{"compound": "Hf-Pd-In compound HfPd2In", "space_group": "P4/mmm, no. 123", "system": "Pb incorporated on the In sublattice (PbIn), under +1.6% of biaxial strain in the (001) plane (on the ordered crystal's own axes), 1 in 8", "method": "optPBE-vdW", "remark": "doubtful: it includes the strain energy of another functional's geometry", "energy of substitution [eV]": 0.4}
{"compound": "SrPdAuAs2 (strontium palladium gold arsenide)", "space_group": "P4/nmm, no. 129", "system": "(100) surface plane, 8.9 Å film", "method": "r2SCAN meta-GGA", "surface energy [J/m²]": 0.7}
{"compound": "TaMoSe4 (tantalum molybdenum selenide)", "system": "neutral Ta-on-Mo antisite defect (TaMo) in a sheet, 36-atom cell, from the pure elements", "method": "PET-OMat-S (machine-learned potential)", "ΔEf [eV]": -0.4}
{"compound": "ScZrSi (scandium zirconium silicide)", "space_group": "P4/nmm, no. 129", "system": "(100) surface plane, 8.0 Å film", "method": "WC", "remark": "doubtful: it includes the strain energy of another functional's geometry", "surface energy [J/m²]": 1.7}
{"compound": "RaThN2 (radium thorium nitride)", "space_group": "P6_3/mmc, no. 194", "system": "neutral vacancy on the N sublattice (VN), 32-atom cell", "method": "HSE06 hybrid DFT", "calculated energy gap between occupied and unoccupied states [eV]": 0.000}
{"compound": "Sc3HfC2Sb2", "space_group": "P3m1, no. 156", "method": "OFR2", "D(E) averaged from about 0.2 eV below to about 0.2 eV above EF [states/eV per atom]": 0.479}
{"compound": "Fe-Ni compound Fe3Ni", "space_group": "Immm, no. 71", "system": "(010) surface plane, 9.8 Å film", "method": "r2SCAN meta-GGA", "total magnetic moment per atom [μ_B/atom]": 2.3}
{"compound": "Sn2Si5Ge7", "space_group": "P1, no. 1", "system": "C incorporated on the Ge sublattice (CGe) (site 2 of 7), 1 in 14", "method": "HSE06 hybrid DFT", "calculated maximum gap around the Fermi energy [eV]": 0.802, "calculated energy gap between occupied and unoccupied states [eV]": 0.802}
{"compound": "iron", "space_group": "Fm-3m, no. 225", "system": "(111) surface plane, 9.8 Å film", "method": "HSE06 hybrid DFT", "remark": "doubtful", "total magnetic moment per atom [μ_B/atom]": 2.8}
{"compound": "Ni3AgAl4", "space_group": "P4/mmm", "system": "(110) surface, 4.1 Å film", "method": "r2SCAN+rVV10", "workfunction [eV]": 4.8}
{"compound": "Hf2NbSiC4", "space_group": "Pmc2_1, no. 26", "system": "neutral vacancy on the Hf sublattice (VHf) (site 1 of 2), 32-atom cell", "method": "r2SCAN meta-GGA", "remark": "doubtful: the average over energy may be far from the value at the Fermi level itself, and can even change the other way", "D(E) averaged from about 0.4 eV below to about 0.4 eV above EF [states/eV per atom]": 0.184}
{"compound": "MgCu2SiTe2S2", "space_group": "Pmn2_1, no. 31", "method": "HSE06 hybrid DFT", "average distance between Te and its 4 nearest neighbours [Å]": 2.616}
{"compound": "SrBiBS4", "space_group": "C2/m, no. 12", "method": "r2SCAN+D3(BJ)-ATM+SOC", "remark": "doubtful: it includes the strain energy of another functional's geometry", "formation energy per atom [eV atom⁻¹]": -1.1}
{"compound": "TiTeSe2", "space_group": "Pm, no. 6", "method": "r2SCAN+D3(BJ)", "D(E) averaged from about 0.4 eV below to about 0.4 eV above EF [states/eV per atom]": 0.229, "E_mix (ref. TiSe3 and TiTe3, both P21/m) [meV atom⁻¹]": 12.55}
{"compound": "Ta2Te3 (tantalum telluride)", "space_group": "P2_1/m, no. 11", "method": "PET-OMat-S (machine-learned potential)", "remark": "doubtful: it relaxed to a cell whose proportions differ from the given one's by over 8%", "volume [Å³/atom]": 29, "expt.": "Ta2Te3 (C2/m): volume 25.83 Å³/atom (diffraction)"}
{"compound": "Hf-Ti-Al compound HfTi2Al4", "space_group": "I4/mmm, no. 139", "system": "(101) surface plane, 8.3 Å film", "method": "HSE06 hybrid DFT", "calculated band-gap energy [eV]": 0.0}
{"compound": "LiCaAs", "space_group": "P4/nmm", "system": "(100) surface, 10.5 Å film", "method": "HSE06 hybrid DFT", "E_vac − E_CBM [eV]": 1.8}
{"compound": "Mo-Co-Al compound MoCo2Al", "space_group": "Fm-3m, no. 225", "system": "(110) surface plane, 8.2 Å film", "method": "PBEsol+DMFT", "highest long-lived on-site d-electron moment in the paramagnetic (PM) phase [Bohr magnetons]": 0.591, "maximum instantaneous local moment of a d shell [Bohr magnetons]": 1.847, "quasiparticle mass enhancement": 1.796}
{"compound": "Y3Sc2AlN6 (yttrium scandium aluminum nitride)", "space_group": "C2/m, no. 12", "system": "(010) surface plane, 9.8 Å film", "method": "HSE06 hybrid DFT", "ionization potential (IP) [eV]": 3.4}
{"compound": "V-Ru compound VRu3", "space_group": "P6_3/mmc, no. 194", "system": "(10-10) surface plane, 14.0 Å film", "method": "mBEEF", "D(E) averaged from about 0.2 eV below to about 0.2 eV above EF [states/eV per atom]": 1.237}
{"compound": "TiRhPtZn", "space_group": "I-4m2", "system": "(100) surface, 8.0 Å film", "method": "HISS", "D(E) averaged from about 0.2 eV below to about 0.2 eV above EF [states/eV per atom]": 0.522}
{"compound": "Cd4S3Te", "space_group": "Pm, no. 6", "system": "neutral S-on-Te antisite defect (STe), 32-atom cell, from the pure elements", "method": "r2SCAN+rVV10", "remark": "doubtful: it includes the strain energy of another functional's geometry", "ΔEf [eV]": -0.7}
{"compound": "Ti-Ir-In compound Ti3Ir2In3", "space_group": "P-62m, no. 189", "system": "(10-10) surface plane, 19.0 Å film", "method": "BEEF-vdW", "D(E) averaged from about 0.2 eV below to about 0.2 eV above EF [states/eV per atom]": 0.584}
{"compound": "silver(III) oxide", "space_group": "Fdd2, no. 43", "system": "Ir incorporated on the Ag sublattice (IrAg), 1 in 12", "method": "DD-PBE0+SOC", "calculated maximum gap around the Fermi energy [eV]": 0.450, "calculated energy gap between occupied and unoccupied states [eV]": 0.450}
{"compound": "W2S2SeTe", "space_group": "Cm, no. 8", "method": "MS-B86bl", "calculated minimum direct band gap [eV]": 1.361}
{"compound": "BaMg5Au2", "space_group": "Immm", "system": "In substituting for Mg (2-fold site), 1 in 20", "method": "r2SCAN meta-GGA", "length of lattice vector a [Å]": 4.410, "unit-cell edge length b [Å]": 8.181, "c-axis length [Å]": 10.94, "average of the 2 shortest interatomic distances from the doping site [Å]": 2.808, "ΔV_atom/V_atom [%]": -0.067}
{"compound": "Sc4Ga2O (scandium gallium oxide)", "system": "(100)-cut slab, about 8 Å thick (on the ordered crystal's own axes), with Y for the outermost Sc", "method": "optB88-vdW", "D(E) averaged from about 0.2 eV below to about 0.2 eV above EF [states/eV per atom]": 0.669}
{"compound": "AlPS3Se", "space_group": "P1", "method": "DFT (PBEsol)", "volume [Å³/atom]": 23}
{"compound": "V-Pd-Au compound VPd3Au12", "space_group": "P4/mmm, no. 123", "system": "neutral Pd-on-Au antisite defect (Pd_Au) (site 2 of 5), 32-atom cell, from the pure elements", "method": "DFT (PBEsol)", "ΔEf [eV]": -0.1}
{"compound": "CuAsF5", "space_group": "C2/c", "system": "O substituting for F (next to 1 As), 1 in 20", "method": "PBEsol+DMFT", "remark": "not the ground state", "highest long-lived on-site d-electron moment in the paramagnetic (PM) phase [Bohr magnetons]": 1.013, "maximum instantaneous local moment of a d shell [Bohr magnetons]": 1.113}
{"compound": "hafnium germanate", "space_group": "P4/nbm, no. 125", "system": "(100) surface plane, 7.6 Å film", "method": "r2SCAN meta-GGA", "calculated band-gap energy [eV]": 4.2}
{"compound": "lanthanum disulfide", "space_group": "Pnma, no. 62", "system": "P incorporated on the S sublattice (PS) (site 2 of 3), 1 in 32", "method": "GAM", "remark": "doubtful", "total magnetization of the cell [Bohr magnetons]": 0.493, "highest spin magnetic moment among all atomic sites [Bohr magnetons]": 0.167}